First-principles data

crystal  symmetry  case  measured  theory  remark  result
zirconium nickel phosphide (ZrNi4P2)  P4_2/mnm, tetragonal  -  -  DFT (PBE)  -  lattice constant a 6.928 Å; lattice constant c 3.576 Å
copper gallium bromide (CuGaBr4)  -  nanosheet, +4% biaxial strain in its plane  -  DFT (PBE)  -  computed band gap 0.39 eV
hafnium nitride (HfN)  P6_3/mmc, hexagonal  -  -  DFT (r2SCAN)  -  lowest optical phonon at the zone centre (negative if imaginary) 127.9 cm⁻¹
palladium bismuth aluminum iodide (Pd3Bi2AlI2)  I-4m2, tetragonal  -  -  DFT (LDA)  -  density of states within about 0.2 eV of the Fermi level 0.397 states/eV per atom
neodymium nickel boride (Nd4Ni13B4)  Cmmm, orthorhombic  -  -  DFT (PBE)  -  volume 14.0 Å³ per atom
Fe-Pd compound FePd  R-3m, rhombohedral  -  -  EAM (force field)  -  elastic constant C44 46.02 GPa; Poisson's ratio (Hill average) 0.361; longitudinal speed of sound in a polycrystal 4.888 km/s; transverse speed of sound in a polycrystal 2.282 km/s; elastic Debye temperature 323.1 K
yttrium gallium aluminum nitride (YGaAl2N4)  C2/m, monoclinic  -0.5% uniaxial strain along [100]  -  HSE06@PBE  -  computed band gap 3.15 eV
silver sodium nickel fluoride (AgNaNiF4)  I4mm, tetragonal  -  -  DFT (PBEsol)  -  largest spin moment on one atom 1.702 μB
lithium silver vanadium oxide (LiAg3V4O12)  Cm, monoclinic  -  -  PBE+U  -  computed gap between filled and empty bands at the mesh's k-points, which can be wider than the band gap (0 if under 0.1 eV) 1.60 eV
SnHgSeTe  P-6m2, hexagonal  -  -  r2SCAN+D3(BJ)  -  computed band gap 0.00 eV
Zr3VTi4Si8  Pmm2  -  -  DFT (PBEsol)  doubtful: it includes the strain energy of another functional's geometry  formation energy -0.55 eV per atom
tantalum vanadium oxide (TaVO5)  P2/m, monoclinic  at 2.5 GPa  TaVO5 (Pnma) at ambient pressure: volume = 16.19 Å³/atom (diffraction)  DFT (r2SCAN)  -  volume 12.3 Å³ per atom
ordered AlP0.5Sb0.5  R3m, rhombohedral  at 0.5 GPa  -  RPBE  without LO-TO splitting  highest zone-center phonon 402 cm⁻¹
osbornite (TiN)  -  -  formation enthalpy = -80.5 kcal/mol (face-centred cubic)  DFT (PBE)  -  formation energy -1.79 eV per atom
4H-ZnS  -  -0.8% biaxial strain in the (0001) plane  -  DFT (PBEsol)  -  energy relative to the unstrained cell 1.398 meV/atom; mean in-plane stress, positive in tension -1.279 GPa
indium scandium nickel oxide (InScNiO4)  I4mm, tetragonal  -  -  DFT (PBEsol)  -  density of states within about 0.2 eV of the Fermi level 0.265 states/eV per atom; spin polarisation near the Fermi level -45.94 %; largest spin moment on one atom 0.372 μB
Pd6GeSi2  P-6, hexagonal  -2.25% uniaxial strain along [0001]  -  DFT (PBE)  -  lattice constant a 6.683 Å; lattice constant c 3.425 Å; density 9.621 g/cm³; mean distance to the nearest neighbour 2.497 Å; shortest distance from Pd to its first shell of neighbours 2.446 Å; longest distance from Pd to its first shell of neighbours 2.942 Å
WSeS  P-3m1  +1.2% uniaxial strain along [1-100]  -  GFN1-xTB (tight binding)  -  volume 18.0 Å³ per atom
B2 AlRu  -  -  volume = 13.39 Å³/atom (diffraction)  DFT (LDA)  -  volume 12.9 Å³ per atom
hafnium titanium vanadium nitride (Hf2TiVN4)  P2/m, monoclinic  -  -  SCAN  -  density of states within about 0.2 eV of the Fermi level 0.237 states/eV per atom; spin polarisation near the Fermi level -37.82 %; largest spin moment on one atom 1.983 μB
PbSiC2  R3m, rhombohedral  -2% biaxial strain in the (0001) plane  -  DFT (PBE)  -  volume 13.9 Å³ per atom
barium nickel niobium oxide (BaNi2Nb2O9)  Cmc2_1, orthorhombic  -  -  PBE+U  -  computed gap between filled and empty bands at the mesh's k-points, which can be wider than the band gap (0 if under 0.1 eV) 0.00 eV
Pb2TiTaO6  P4/mmm  -  -  MACE-MPA-0 (machine-learned potential)  without LO-TO splitting  highest zone-center phonon 541 cm⁻¹
CdCaPF  P4/nmm, tetragonal  -  -  DFT (PBE)  -  elastic constant C33 76.64 GPa; elastic constant C44 13.89 GPa; Poisson's ratio (Hill average) 0.325; longitudinal speed of sound in a polycrystal 4.391 km/s; transverse speed of sound in a polycrystal 2.236 km/s; elastic Debye temperature 280.1 K